DFT results

Li4OI2 (I4/mmm) / QSGW with the vertex / band gap by QSGW with the vertex 6.96 eV / least direct gap by QSGW with the vertex 6.97 eV
rock-salt quicklime (Fm-3m) / QSGW with the vertex / band gap by QSGW with the vertex 7.31 eV / least direct gap by QSGW with the vertex 7.74 eV [measured: band gap 7.0 eV, smallest direct gap 6.88 eV (NaCl type, single crystal, 2 K, direct gap at X point)]
lithium zinc silicate (Pmn21) / QSGW with the vertex / band gap by QSGW with the vertex 8.31 eV / least direct gap by QSGW with the vertex 8.42 eV